Q: What does MS-PBEl give for Ba2CuZn (R3m) (at 4.5 GPa)?
A: The DOS within ~0.2 eV of E_F is 0.785 states/eV per atom and the mean Fermi speed is 3.749 10⁵ m/s.

Task: estimate the LDA result for NiPt (#166).
Answer: DOS within ~0.2 eV of E_F 1.598 states/eV per atom, mean Fermi speed 3.245 10⁵ m/s, spin polarization around the Fermi energy -55.23 % and largest atomic spin magnetic moment 0.669 μ_B
As measured, Ni0.5Pt0.5 (alloy, Fm-3m) has an ordered moment of 0.28 μB (for Ni, magnetic diffuse neutron scattering).

Task: estimate the HSE06 result for MoTi2Mg (#123).
Answer: DOS within ~0.2 eV of E_F 0.616 states/eV per atom and mean Fermi speed 3.090 10⁵ m/s

Task: estimate the PBEsol result for Ga2Ag2La (#139).
Answer: DOS within ~0.2 eV of E_F 0.562 states/eV per atom

Task: estimate the BLYP+SOC result for CoSi2 (#140).
Answer: DOS within ~0.2 eV of E_F 0.335 states/eV per atom

Task: estimate the r2SCAN result for Ti6O (#162) (+3.6% [0001] uniaxial strain, lateral dimensions fixed).
Answer: DOS within ~0.2 eV of E_F 0.777 states/eV per atom, strain-induced change in total energy 16.77 meV/atom and applied uniaxial stress (σ > 0 for tension) 9.264 GPa

Q: What does mBEEF give for PtAg5 (P4/mmm)?
A: The DOS within ~0.2 eV of E_F is 0.324 states/eV per atom.

Q: What does PBEsol give for NiCr2 (#69) (at the lattice parameters of Nb2Ni)?
A: The DOS within ~0.2 eV of E_F is 1.706 states/eV per atom and the mean Fermi speed is 1.889 10⁵ m/s.

Task: estimate the optPBE-vdW result for ZnYP (#187) (at the lattice parameters of YCuP).
Answer: DOS within ~0.2 eV of E_F 0.121 states/eV per atom, orientation-averaged ρλ product 79.25 10⁻¹⁶ Ω m² and basal-plane resistivity scaling figure of merit (ρ_0λ) 76.46 10⁻¹⁶ Ω m²

Q: What does LDA give for LaPt2Zn3 (P6/mmm)?
A: The DOS within ~0.2 eV of E_F is 0.443 states/eV per atom.

Task: estimate the SCAN result for Cu2AgTa (#225).
Answer: DOS within ~0.2 eV of E_F 0.371 states/eV per atom and mean Fermi speed 4.808 10⁵ m/s

Task: estimate the PBEsol result for Hf2Ge (I4/mcm) (-3% biaxial strain in the (001) plane).
Answer: DOS within ~0.2 eV of E_F 0.508 states/eV per atom, strain-induced change in total energy 33.60 meV/atom and mean in-plane normal stress in the tension-positive convention -9.195 GPa

Q: What does HSE06 give for MoTi2Hf (#71)?
A: The DOS within ~0.2 eV of E_F is 0.741 states/eV per atom and the mean Fermi speed is 3.809 10⁵ m/s.

Q: What does HISS give for CdSr2Ba (#139) (at the lattice parameters of BaSr2Zn)?
A: The DOS within ~0.2 eV of E_F is 0.805 states/eV per atom.

Q: What does PBEsol give for Ta2AlC MAX phase (P63/mmc) (-1% biaxial strain in the (11-20) plane)?
A: The DOS within ~0.2 eV of E_F is 0.334 states/eV per atom, the strain-induced change in total energy is 3.673 meV/atom and the mean in-plane normal stress in the tension-positive convention is -4.081 GPa.

Task: estimate the WC result for D022 Ni3V (#139).
Answer: DOS within ~0.2 eV of E_F 0.667 states/eV per atom and mean Fermi speed 2.721 10⁵ m/s

Q: What does HISS give for InZnAu4Ca (#119)?
A: The DOS within ~0.2 eV of E_F is 0.315 states/eV per atom.

Task: estimate the HSE06+D3(BJ) result for Pt2S2SeTe (#6).
Answer: DOS within ~0.2 eV of E_F 0.115 states/eV per atom, VRH shear modulus G 57.63 GPa, modulus of elasticity (Hill average) 140.2 GPa and VRH Poisson's ratio 0.217

Q: What does rMS-RPBEl give for W2Ru2CuAl3 (P4mm)?
A: The DOS within ~0.2 eV of E_F is 0.623 states/eV per atom.

Q: What does AM05 give for InZnSc2 (#225)?
A: The DOS within ~0.2 eV of E_F is 0.793 states/eV per atom and the mean Fermi speed is 2.625 10⁵ m/s.

Q: What does PBEsol give for IrPtMo6 (#200)?
A: The DOS within ~0.2 eV of E_F is 1.205 states/eV per atom, the VRH shear modulus G is 99.95 GPa, the modulus of elasticity (Hill average) is 269.7 GPa, the elastic modulus C11 is 532.9 GPa, the elastic modulus C12 is 179.7 GPa and the elastic modulus C44 is 66.96 GPa.

Task: estimate the r2SCAN result for ZnFe6Ge (#123) (biaxial ε_∥ = +1.6%, (001) plane).
Answer: DOS within ~0.2 eV of E_F 0.446 states/eV per atom, spin polarization around the Fermi energy -39.50 %, largest atomic spin magnetic moment 2.701 μ_B, strain-induced change in total energy 2.432 meV/atom and mean in-plane normal stress in the tension-positive convention 1.280 GPa

Task: estimate the r2SCAN+SOC result for RhMg2 (#15).
Answer: DOS within ~0.2 eV of E_F 0.436 states/eV per atom

Q: What does HSE06 give for Pt2FeMg (#123) (biaxial ε_∥ = +0.5%, (001) plane)?
A: The DOS within ~0.2 eV of E_F is 0.232 states/eV per atom, the spin polarization around the Fermi energy is -26.73 %, the largest atomic spin magnetic moment is 3.705 μ_B, the strain-induced change in total energy is 0.556 meV/atom and the mean in-plane normal stress in the tension-positive convention is 0.890 GPa.